At the DFT-r2SCAN level, orthorhombic lutetium manganite shows a length of lattice vector a of 5.762 Å, a lattice constant b of 7.310 Å and a c of 5.194 Å. As measured, LuMnO3 (Pnma) has a = 5.789, b = 7.297, c = 5.199 Å (298 K, neutron powder diffraction, on the paper's own axes).
According to HSE03+SOC, Zr₄Ta₂C₅ (C2/m) has a mean density of states in a window of roughly ±0.4 eV centred on E_F of 0.242 states/eV per atom.
According to DFT-HSE06, a (100)-oriented surface of Zr₄PtGa (I422) (film 10.0 angstroms in thickness) has a mean density of states in a window of roughly ±0.2 eV centred on E_F of 0.893 states/eV per atom.
According to DFT-HSE06, Ta₄Pd (P1̄) has a V/N of 17 A^3/atom.
According to DFT-PBEsol, a neutral Va_In center (site 3 of 3) in YSc₂In₃N₆ (Pmm2) (24-atom host supercell) (remark: doubtful) has a net spin magnetic moment per cell of 0.191 μ_B and a largest single-site spin moment (m_max) of 0.035 μ_B.
According to DFT-r2SCAN, a neutral Va_Cu center in RhCuZn₆ (Pmm2) (32-atom host supercell) has a mean density of states in a window of roughly ±0.4 eV centred on E_F of 0.298 states/eV per atom.
According to DFT-r2SCAN, Hf₃Te (I4̄) has a mean density of states in a window of roughly ±0.4 eV centred on E_F of 0.603 states/eV per atom.
According to DFT-PBEsol, a neutral Va_Co center in Ti₃CoPd₂ (P4/mmm) (24-atom host supercell) has a mean radial shift ⟨Δr⟩ of the defect's first neighbours (negative if inward) of -0.032 Å and a displacement d_max of the most displaced host atom of 0.081 Å.
At the DFT-r2SCAN level, CdAlInO₄ (Imma) shows a compression modulus of 163 GPa.
According to LAK, Bi3CuSiSe7 (P63) has a theoretical electronic band gap of 1.6 eV.
At the r²SCAN+SOC level, the (100) surface of SrPdSb (I41md) (6.7 Å film) shows an E_vac − E_F of 3.5 eV.
According to DFT-HSE06, a (110)-oriented surface of RbCl₂F (P4/mmm) (film 11.2 angstroms in thickness) has a theoretical electronic band gap of 4.2 eV.
According to DFT-PBEsol, a (101)-oriented surface of La₅Ag₄Cu (P4/mmm) (film 14.5 angstroms in thickness) has a mean density of states in a window of roughly ±0.2 eV centred on E_F of 1.007 states/eV per atom.
According to MACE-MPA-0 (machine-learned potential), a (110)-oriented surface of Co₃Pt₅ (P4/mmm) (film 7.6 angstroms in thickness) has a surface energy per unit area of 2.1 J m-2.
At the DFT-r2SCAN level, a (100) film of Ca3Mg2Zn2 (about 11 Å thick (on the ordered crystal's own axes), with Cd for the outermost Mg) shows a mean density of states in a window of roughly ±0.2 eV centred on E_F of 0.743 states/eV per atom.
At the DFT-r2SCAN level, F substituting for O in Gd2BiO2 (I4/mmm) (10% F) shows a mean density of states in a window of roughly ±0.4 eV centred on E_F of 0.140 states/eV per atom, a spin polarisation near the Fermi level of -4.30 %, a net spin magnetic moment per cell of 69.97 μ_B and a largest single-site spin moment (m_max) of 6.914 μ_B.
At the DFT-HSE06 level, a (112̄0)-oriented surface of HfNi₂As₂ (P3̄m1) (film 7.9 angstroms in thickness) shows a mean density of states in a window of roughly ±0.2 eV centred on E_F of 0.341 states/eV per atom.
According to DFT-HSE06, Rb₂SnSb₂ (C2/c) has a theoretical largest gap near E_F of 1.226 eV and a theoretical HOMO-LUMO energy gap ΔE_HL of 1.226 eV.
At the DFT-r2SCAN level, a (112̄0)-oriented surface of Hf₄AuGaN₂ (P6̄m2) (film 4.8 angstroms in thickness) shows a surface energy per unit area of 2.0 J m-2.
According to DFT (LDA), a (001)-oriented surface of Mg₈Rh₂Au (C2/m) (film 6.2 angstroms in thickness) (remark: doubtful: it includes the strain energy of another functional's geometry) has a surface energy per unit area of 1.3 J m-2.
At the SevenNet-l3i5 (machine-learned potential) level, a P_Si center (site 4 of 6) in Si₁₁C (P4̄m2) (substitution level 1/44) shows a substitutional energy of 0.2 eV.
At the r²SCAN+D3(BJ) level, the (100) surface of VMoRu (P4/nmm) (7.5 Å film) shows a mean density of states in a window of roughly ±0.2 eV centred on E_F of 0.898 states/eV per atom.
According to vdW-DF, an Al_Ga center (site 2 of 7) in InGa₇N₈ (Pm) (substitution level 1/14) (remark: doubtful: it includes the strain energy of another functional's geometry) has a substitutional energy of -2.2 eV.
According to PET-OMat-S (machine-learned potential), a neutral Au_I center in Sr₄AuN₂I (R3̄m) (vs. pure elements, 32 atoms/cell) has a formation enthalpy of 2.1 eV.
According to DFT-PBEsol, a Sn_Ge center in HfRh₆Ge₃P (P6̄m2) (substitution level 1/9) has a mean density of states in a window of roughly ±0.4 eV centred on E_F of 0.464 states/eV per atom.
At the BLYP level, a neutral Mn_Zn center in TaMn₄Zn (F4̄3m) (24-atom host supercell) (remark: doubtful) shows a mean density of states in a window of roughly ±0.4 eV centred on E_F of 1.185 states/eV per atom, a spin polarisation near the Fermi level of 5.43 %, a net spin magnetic moment per cell of 4.519 μ_B and a largest single-site spin moment (m_max) of 2.645 μ_B.
According to DFT (LDA), a neutral Ti-on-Al antisite in Ti2Al (P-62m) (36-atom cell, Al-rich) (remark: doubtful: it includes the strain energy of another functional's geometry) has a formation enthalpy of 0.9 eV.
According to DFT (LDA), a neutral Sn_Ge center in Sn₃GeSi₂ (I4̄m2) (vs. pure elements, 30 atoms/cell) (remark: doubtful: it includes the strain energy of another functional's geometry) has a formation enthalpy of -0.1 eV.
At the DFT-r2SCAN level, Mn2Zn5 (C2/c) (remark: not the ground state) shows a closest atom–atom distance of 2.670 Å.
At the HSEsol level, ZrVN2 (P4/mmm) shows a net spin moment of 0.5 μB/atom.
According to DFT (LDA), a Ni_Ag center in AgGaTe₂ (silver gallium telluride) (I4̄2d) (substitution level 1/8) has a net spin magnetic moment per cell of 1 μ_B and a largest single-site spin moment (m_max) of 0.647 μ_B.
At the DFT-PBEsol level, Ti substituting for V (site 6 of 6) in MgV2O4 (P3m1) (1 in 12) shows a substitutional energy of -1.8 eV.